First-principles data

Within DFT-PBEsol, a (110) slab of calcium triphosphide (CaP₃) (≈11-Å-thick layer) is found to have a calculated band gap of 0.00 eV. A (10-10) slab of B8 barium oxide (film thickness 9.7 Å) was studied in HISS, where its calculated band gap equals 2.17 eV. Measurements on bulk BaO (Fm-3m) find a band gap of 3.9 eV. A nanosheet of orthorhombic ordered GaTe₀.₅Se₀.₅ [Pnma] (1 monolayer) was studied in DFT (LDA), where its calculated band gap equals 1.62 eV. When GaTe0.5Se0.5 (alloy, monoclinic, C2/m) is measured, the band gap is 1.8 eV (nanostructure, photoluminescence). A (11-20) slab of rhombohedral Hf₂TiVN₄ [R-3m] (film thickness 6.2 Å) was studied in DFT-HSE06, where its calculated band gap equals 0.00 eV. Within rVV10, Cu4C4N4TeSeS2 [Cm] is found to have a calculated band gap of 1.62 eV. The (100) surface of CdHg4S2Se3 [Imm2] (4.3 Å film) was studied in DFT-HSE06, where its calculated band gap equals 2.03 eV. Within MS-PBEl, a (100) slab of tetragonal SrRu₂GeAs [I4mm] (film thickness 8.5 Å) is found to have a calculated band gap of 0.00 eV. rhombohedral zinc metastannate (ZnSnO₃) [R3m] was studied in optPBE-vdW, where its calculated band gap equals 0.00 eV. As measured, ZnSnO3 (phase not stated) has a band gap of 3.5 eV (1e+20 carriers per cm³). A (10-10) slab of hexagonal Zr₃Mn₃Ge₂Si [P-62m] (film thickness 22.7 Å) was studied in HSEsol, where its calculated band gap equals 0.00 eV. Within DFT-HSE06, a (100) slab of orthorhombic potassium difluoroiodate (KIO₂F₂) [Pca2₁] (film thickness 12.4 Å) is found to have a calculated band gap of 5.81 eV. Within DFT-HSE06, SrAg2SnS2Se2 [C2] is found to have a calculated band gap of 0.97 eV. Within DFT-PBEsol, monoclinic Ti₃Co₃Ni₂Al₂ [C2/m] is found to have a calculated band gap of 0.00 eV. A (010) slab of monoclinic Ru₅Rh [Cm] (film thickness 8.1 Å) was studied in DFT-HSE06, where its calculated band gap equals 0.00 eV. Within DFT-HSE06, a (100) slab of tetragonal LaCuCoP₂ [I-4m2] (film thickness 3.9 Å) is found to have a calculated band gap of 0.00 eV. Within BEEF-vdW, a (110) slab of ordered Sr₀.₅Ca₀.₅Ag (approx. thickness 11 Å, Ba instead of the outermost Ca) is found to have a calculated band gap of 0.00 eV. Within DFT-HSE06, the (11-20) surface of Cr2SbTe6 [P-31m] (14.0 Å film) (remark: not the ground state) is found to have a calculated band gap of 0.00 eV. LaCuS2 [P3m1] was studied in DFT-PBEsol, where its calculated band gap equals 1.48 eV. Within HSE06+D3, a nanosheet of rhombohedral TaS₂H [R3m] (1 monolayer) is found to have a calculated band gap of 3.35 eV. Within DFT (LDA), Pb6SeS3Te2 [C2] is found to have a calculated band gap of 0.18 eV. Within EV93, monoclinic Ta₄MoRuC₂N₄ [Cm] is found to have a calculated band gap of 0.00 eV. Within DFT-r2SCAN, hexagonal AuCoS₂ [P6₃/mmc] is found to have a calculated band gap of 0.55 eV. Within HISS+SOC, triclinic CaMgHg₂As₂ [P1] is found to have a calculated band gap of 0.37 eV. monoclinic SrZn₂Sn₂ [P2₁/m] was studied in MS0, where its calculated band gap equals 0.00 eV. monoclinic Fe₅Rh [C2/m] was studied in DFT-HSE06, where its calculated band gap equals 0.00 eV.